DFT-LDA gives InAl2GaSb4 (I-4) a volume of 30 Å3/atom. PET-OMat-S (machine-learned potential) predicts that BiMn<sub>4</sub>Pt<sub>4</sub>Sb<sub>3</sub> (P-43m) has a volume of 20 Å3/atom. HSE12 gives Pt2Cu (C2/c) a volume of 14 Å3/atom. Experiment gives unstrained Bi2CaMg2 (P-3m1) a volume of 29.57 Å³/atom (173 K, diffraction). GGA-PBEsol gives Bi<sub>2</sub>CaMg<sub>2</sub> (P-3m1) ((0001) plane strained biaxially by -1.5%) a volume of 29 Å3/atom. r²SCAN predicts that C<sub>2</sub>NbTaW (P2/m) has a volume of 12 Å3/atom. GGA-PBEsol gives Mo<sub>2</sub>NiPt (P4/mmm) a volume of 14 Å3/atom. PET-OMAD-S+D3(BJ) (machine-learned potential) gives GaLiSTe (I2<sub>1</sub>2<sub>1</sub>2<sub>1</sub>) a volume of 23 Å3/atom. optB88-vdW gives ordered W<sub>0.375</sub>Mo<sub>0.625</sub> (P4/mmm) a volume of 16 Å3/atom. TM gives Sr4SbTe2Cl (I4/mmm) (+2.4% biaxial strain in the (100) plane) a volume of 37 Å3/atom. WC gives AuZn<sub>5</sub> (P-62m) a volume of 14 Å3/atom. When unstrained VRu (Pm-3m) is measured, the volume is 13.37 Å³/atom (diffraction). r²SCAN gives B2 VRu (Pm-3m) (-1% biaxial strain in the (111) plane) a volume of 13 Å3/atom. DFT-LDA gives C<sub>7</sub>Si (R3m) a volume of 7 Å3/atom. HSE12s predicts that ordered Hg<sub>0.5</sub>Cd<sub>0.5</sub>Se (R3m) has a volume of 29 Å3/atom. r²SCAN gives Na<sub>2</sub>Rh (Fm-3m) a volume of 27 Å3/atom. r2SCAN+SOC predicts that kesterite silver zinc tin sulfide has a volume of 23 Å3/atom. r²SCAN gives AlB<sub>4</sub>N<sub>5</sub> (R3m) (pressure: 10 GPa) a volume of 7 Å3/atom. r²SCAN gives O<sub>6</sub>PdPt<sub>2</sub>Sr (Cmmm) ((100) plane strained biaxially by +4.5%) a volume of 13 Å3/atom. PET-MAD-S 1.6+D3(BJ) (machine-learned potential) gives Be<sub>3</sub>S<sub>3</sub>SeZn (R3m) a volume of 16 Å3/atom. rVV10 predicts that As<sub>2</sub>GeSe<sub>2</sub>Sn (Pnna) has a volume of 29 Å3/atom. GGA-PBEsol predicts that LiNa<sub>2</sub>O<sub>4</sub>P (I-42m) has a volume of 12 Å3/atom. HISS+SOC predicts that Ta4Cr3 (P6/mmm) has a volume of 15 Å3/atom. GGA-PBEsol predicts that Hf<sub>3</sub>Pd (P4/mmm) has a volume of 19 Å3/atom. DFT-LDA gives CoCr<sub>6</sub>MnSn<sub>4</sub> (I4mm) a volume of 14 Å3/atom. MACE-MPA-0 (machine-learned potential) gives PbSeTe<sub>2</sub>Zn<sub>2</sub> (Cm) a volume of 32 Å3/atom.